- Mn3ZnTe4 in P-3m1, No. 164: PBE density of states within about 0.2 eV of the Fermi level 0.618 states/eV per atom, spin polarisation near the Fermi level -2.73 %, largest spin moment on one atom 3.750 μB
- VSiC2 in P3m1, No. 156, lattice fixed to that of NbSiC2: PBE density of states within about 0.2 eV of the Fermi level 0.403 states/eV per atom, mean Fermi velocity 1.863 10⁵ m/s, spin polarisation near the Fermi level 55.19 %, largest spin moment on one atom 0.791 μB
- fct PtCo: vdW-DF density of states within about 0.2 eV of the Fermi level 1.266 states/eV per atom, mean Fermi velocity 3.458 10⁵ m/s, spin polarisation near the Fermi level -69.15 %, largest spin moment on one atom 1.920 μB; vs experiment: ordered moment 1.7 μB (for Co, on a powder)
- Ag6AuPd in P4/mmm, No. 123, -1% [001] uniaxial strain: rVV10 density of states within about 0.2 eV of the Fermi level 0.234 states/eV per atom
- SnSeTe in P3m1, No. 156, uniaxial ε_[1-100] = -2.25%, ε⊥ = 0: LDA density of states within about 0.2 eV of the Fermi level 0.469 states/eV per atom, mean Fermi velocity 7.238 10⁵ m/s, energy relative to the unstrained cell 4.011 meV/atom, uniaxial stress, positive in tension -2.202 GPa
- IrTaS4 in P2/m, No. 10: rev-vdW-DF2 density of states within about 0.2 eV of the Fermi level 0.241 states/eV per atom
- CrNbCN in P3m1, No. 156: LDA density of states within about 0.2 eV of the Fermi level 0.487 states/eV per atom, mean Fermi velocity 2.683 10⁵ m/s
- GaCdCuO3 in P3m1, No. 156, lattice fixed to that of CuCdInO3: r²SCAN density of states within about 0.2 eV of the Fermi level 0.270 states/eV per atom
- TaNbN2 in P-6m2, +2% uniaxial strain along [0001]: WC density of states within about 0.2 eV of the Fermi level 0.056 states/eV per atom
- Ni2HfCaC2 in P-4m2, No. 115, -3% (001) biaxial strain, out-of-plane dimension fixed: LDA density of states within about 0.2 eV of the Fermi level 0.378 states/eV per atom, energy relative to the unstrained cell 38.04 meV/atom, mean in-plane stress, positive in tension -15.98 GPa
- ZrTi2MoN4 in R3m, +1.2% biaxial strain in the (10-10) plane: PBEsol density of states within about 0.2 eV of the Fermi level 0.469 states/eV per atom, energy relative to the unstrained cell 3.971 meV/atom, mean in-plane stress, positive in tension 5.564 GPa
- BeSnCTe in I212121: PBE (remark: doubtful) density of states within about 0.2 eV of the Fermi level 0.143 states/eV per atom
- ZrTaC2 in R-3m: WC density of states within about 0.2 eV of the Fermi level 0.262 states/eV per atom
- MnFeNi6 in P4/mmm, -3.6% biaxial strain in the (001) plane: PBEsol density of states within about 0.2 eV of the Fermi level 0.790 states/eV per atom, spin polarisation near the Fermi level -31.45 %, largest spin moment on one atom 3.111 μB, energy relative to the unstrained cell 28.70 meV/atom, mean in-plane stress, positive in tension -12.87 GPa
- zinc phosphide in Pn-3m, No. 224: optB86b-vdW (remark: doubtful) density of states within about 0.2 eV of the Fermi level 0.128 states/eV per atom
- GaCuPt in F-43m, No. 216, lattice fixed to that of PtCuAl: PBEsol density of states within about 0.2 eV of the Fermi level 0.415 states/eV per atom, mean Fermi velocity 9.149 10⁵ m/s
- iron in Fm-3m, No. 225: LDA density of states within about 0.2 eV of the Fermi level 1.571 states/eV per atom, mean Fermi velocity 3.903 10⁵ m/s, shear modulus (Hill average) 197.0 GPa, Young's modulus (Hill average) 496.4 GPa; vs experiment: Fe (bcc, Im-3m): Young's modulus 197 GPa; Fe (α bcc, Im-3m): shear modulus 82 GPa
- Ni2OsSi in Fm-3m, No. 225: PBEsol density of states within about 0.2 eV of the Fermi level 1.062 states/eV per atom, mean Fermi velocity 2.043 10⁵ m/s
- CuPd3 in Cmmm, No. 65, biaxially strained by -1.6% in the (001) plane: PBE density of states within about 0.2 eV of the Fermi level 1.129 states/eV per atom, mean Fermi velocity 3.189 10⁵ m/s, mean in-plane stress, positive in tension -4.071 GPa
- VNbTaN3 in P-6, No. 174, +3% (11-20) biaxial strain, out-of-plane dimension fixed: PBE (remark: doubtful) density of states within about 0.2 eV of the Fermi level 0.212 states/eV per atom
- VTaN2 in P4/mmm, No. 123, lattice fixed to that of TaNbN2: LDA (remark: doubtful) density of states within about 0.2 eV of the Fermi level 0.811 states/eV per atom
- AlCuAg in P3m1, No. 156, at 9 gigapascals: LDA (VWN) density of states within about 0.2 eV of the Fermi level 0.295 states/eV per atom, mean Fermi velocity 9.263 10⁵ m/s
- infinite-layer CuCaO2: LDA density of states within about 0.2 eV of the Fermi level 0.186 states/eV per atom, mean Fermi velocity 6.433 10⁵ m/s
- rock-salt titanium nitride: LDA density of states within about 0.2 eV of the Fermi level 0.384 states/eV per atom, mean Fermi velocity 7.557 10⁵ m/s, shear modulus (Hill average) 213.7 GPa, Young's modulus (Hill average) 525.9 GPa, elastic constant C11 694.0 GPa, elastic constant C12 141.1 GPa; vs experiment: shear modulus 173 GPa (Brillouin scattering), Young's modulus 440 GPa, C11 625 GPa (cubic), C12 171 GPa (cubic)